Compound & Space group & System & Method & Remark & Result & measured \\
\hline
orthorhombic Ag3AsS4 & Pmn21 & sheared by +4.5% between the [100] and [010] axes & PBEsol+D3(BJ) & - & calculated lowest direct bandgap 0.530 eV & - \\
tetragonal RbNaPo & P4/nmm & - & r²SCAN & - & calculated lowest direct bandgap 1.828 eV & - \\
Co5Al & P-62m & - & GGA-PBEsol & - & enthalpy of formation -0.13 eV/atom & - \\
PtSSe & P3m1 & +0.5% uniaxial strain along [11-20] & r²SCAN+D3(BJ) & - & calculated lowest direct bandgap 0.687 eV & - \\
Ga3Al2N4P & R3m & -1.2% uniaxial strain along [0001] & r²SCAN & - & mean ε_trans 0.275 % & - \\
cubic Mn4N & Pm-3m & (110) biaxial strain, ε∥ = +3%, ε⊥ = 0 & r²SCAN & doubtful & orbital magnetic moment μL of the most magnetic species 0.002 μ_B; E(ε) − E(0) 17.50 meV/atom; avg. in-plane stress (+ = tension) 6.792 GPa & - \\
Cr2Se3 & P-31c & +3% biaxial strain in the (0001) plane & r²SCAN & - & volume per atom 21.2 A^3/atom & unstrained Cr2Se3 (R-3): volume = 19.49 Å³/atom (diffraction) \\
NbMo2Pt2Al4 & C222 & at 4 GPa & PET-OMat-S (machine-learned potential) & - & volume per atom 15.4 A^3/atom & - \\
monoclinic Cr3WB4 & Pc & - & r²SCAN+rVV10 & - & density of states within about 0.4 eV of the Fermi energy 0.534 states/eV per atom & - \\
Ga2Sb2Se3Te3 & Imm2 & - & PET-MAD-S 1.6 (machine-learned potential) & doubtful: it relaxed to a cell whose proportions differ from the given one's by over 8% & enthalpy of formation -0.09 eV/atom & - \\
rhombohedral Ga3Al5As3Sb5 & R3m & - & PET-OMat-S (machine-learned potential) & - & volume per atom 27.7 A^3/atom & - \\
monoclinic C8H6Se2 & P21/c & - & GGA-PBEsol & - & calculated lowest direct bandgap 2.421 eV & - \\
cubic CrAu3 & Pm-3m & (001) biaxial strain, ε∥ = +2%, ε⊥ = 0 & r²SCAN & - & avg. in-plane stress (+ = tension) 5.120 GPa & - \\
CrNi3S4 & P-43m & - & GGA-PBEsol & - & enthalpy of formation -0.59 eV/atom & - \\
Co3Pd2Ni & Imma & - & PET-OMat-S (machine-learned potential) & doubtful: it relaxed to a cell whose proportions differ from the given one's by over 8% & lowest zone-center optical phonon frequency (negative if imaginary) 93.09 cm⁻¹ & - \\
tetragonal V3Pd2Pt & P4/mmm & ε_[110] = +0.8%, uniaxial & GGA-PBEsol & - & density of states within about 0.2 eV of the Fermi energy 0.857 states/eV per atom; E(ε) − E(0) 0.520 meV/atom; uniaxial normal stress (compression negative) 1.462 GPa & - \\
triclinic C16H22Se8 & P-1 & - & HSE06+D3(BJ) & - & calculated bandgap 1.24 eV & - \\
orthorhombic Ba4Au2BiP & Pmmm & - & MACE-MPA-0 (machine-learned potential) & - & lowest zone-center optical phonon frequency (negative if imaginary) 28.32 cm⁻¹ & - \\
MnPt9Au2 & P4/mmm & -0.75% biaxial strain in the (100) plane & GGA-PBEsol & - & density of states within about 0.4 eV of the Fermi energy 0.974 states/eV per atom; spin polarisation near the Fermi level 8.42 %; maximum spin magnetic moment on a single atom 3.650 μ_B; E(ε) − E(0) 1.354 meV/atom; avg. in-plane stress (+ = tension) -1.920 GPa & - \\
tetragonal FeCo5Al4 & P4/mmm & under 20 GPa pressure & PBEsol+SOC & - & magnetic moment per atom 0.48 μB per atom & - \\
cubic Mn3Si & Fm-3m & - & LDA & doubtful & density of states within about 0.2 eV of the Fermi energy 0.916 states/eV per atom; average vF 1.740 10⁵ m/s; spin polarisation near the Fermi level 83.97 %; maximum spin magnetic moment on a single atom 2.523 μ_B & ordered moment = 1.72 μB (single crystal, for Mn, single-crystal neutron diffraction) \\
monoclinic Fe2Pt4SeS3 & Cm & - & PBEsol+DMFT & - & calculated bandgap 0.00 eV & - \\
monoclinic LaSc6InN8 & C2/m & - & GGA-PBEsol & - & volume per atom 12.3 A^3/atom & - \\
rhombohedral InGeTe3 & R-3 & -3% biaxial strain parallel to (0001) & r²SCAN+D3(BJ) & - & E(ε) − E(0) 18.74 meV/atom; avg. in-plane stress (+ = tension) -3.249 GPa & - \\
NbPtSSe3 & P3m1 & - & LDA & - & enthalpy of formation -0.65 eV/atom & - \\
monoclinic C2H6N4Se2 & P21/c & under 3 GPa pressure & DD-RSH-CAM & - & calculated lowest direct bandgap 2.661 eV & - \\
orthorhombic Cd3MgS2Te2 & Pmm2 & +1.6% biaxial strain parallel to (100) & GGA-PBEsol & - & hole effective mass mh* harmonically averaged over directions 0.247 m0; E(ε) − E(0) 3.133 meV/atom; avg. in-plane stress (+ = tension) 1.187 GPa & - \\
trigonal BaRuCoO6 & P-31m & - & HSE06 & - & calculated bandgap 0.00 eV & - \\
orthorhombic CoPtGeSi & Pmc21 & sheared by +5.4% between the [001] and [100] axes & r²SCAN & - & density of states within about 0.2 eV of the Fermi energy 0.204 states/eV per atom; E(ε) − E(0) 13.40 meV/atom; shear stress τ 5.750 GPa & - \\
hexagonal Hf2Co3Ge & P63/mmc & - & BEEF-vdW & doubtful: it includes the strain energy of another functional's geometry & enthalpy of formation -0.47 eV/atom & - \\
tetragonal Sc5CoGa4 & P4/mmm & -2% biaxial strain parallel to (001) & MS-PBEl & - & magnetic moment per atom 0.07 μB per atom & - \\
monoclinic double perovskite Sr2CrSbO6 & C2/m & ↑↑↓ spin order & AM05+U & - & magnetic moment per atom 0.10 μB per atom & - \\